Calculated properties

[DFT-PBE] M'-YTaO₄, +2% biaxial strain in the (010) plane: hole effective mass (harmonic mean over directions) = 1.897 m_e, total energy per atom referenced to zero strain = 9.645 meV per atom, mean in-plane stress σ∥ (positive = tensile) = 5.926 GPa
[GW (G0W0@PBE)] cubic ordered Sc₀.₂₅Al₀.₇₅N [Pm3̄m], at 8 GPa: calculated Eg (direct) = 3.521 eV
[DFT-PBE] tetragonal Ta₃Co₅C₂ [P4/mbm]: E_form = -0.1 eV per atom
[MACE-MPA-0 (machine-learned potential)] tetragonal CuAl₃ [P4/mmm]: cell volume per atom = 15 A^3/atom
[PET-OMAD-S+D3(BJ) (machine-learned potential)] monoclinic InGa₂N₃ [Cm], -1% biaxial strain in the (100) plane: total energy per atom referenced to zero strain = 2.740 meV per atom, mean in-plane stress σ∥ (positive = tensile) = -3.595 GPa
[DFT-PBEsol] rhombohedral ordered In₀.₅Ga₀.₅ [R3̄m] (remark: doubtful: the k-mesh, or the interpolation on it, may be too coarse): ⟨dNN⟩ = 3.020 Å, unit-cell parameter a = 3.292 Å, length of lattice vector c = 14.08 Å, minimum pair distance r_min around Ga sites = 3.020 Å
[DFT (LDA)] hexagonal Co₇Si₄ [P6̄m2], no spin (remark: doubtful: the average over energy may be far from the value at the Fermi level itself, and can even change the other way): density of states within about 0.4 eV of the Fermi energy = 1.134 states/eV per atom
[DFT-PBEsol] rhombohedral CrNbN₂ [R3̄m]: density of states within about 0.4 eV of the Fermi energy = 0.511 states/eV per atom, spin polarization near the Fermi level = 1.52 %, maximum local spin moment = 1.742 μ_B, total-energy difference E − E(ordered P4/mmm) = 5.313 meV per atom
[DFT-PBEsol] ZrRh [Pm-3m]: cell volume per atom = 17 A^3/atom [measured: volume 17.89 Å³/atom (diffraction)]
[PET-OMat-S+D3(BJ) (machine-learned potential)] In2AlSbAs2 [P3m1]: cell volume per atom = 28 A^3/atom
[DFT-r2SCAN] rhombohedral AgScPBr [R3m]: E_form = -1.1 eV per atom
[PET-MAD-S 1.6 (machine-learned potential)] monoclinic Mg₁₀TlAl [C2]: bulk modulus B0 = 40 GPa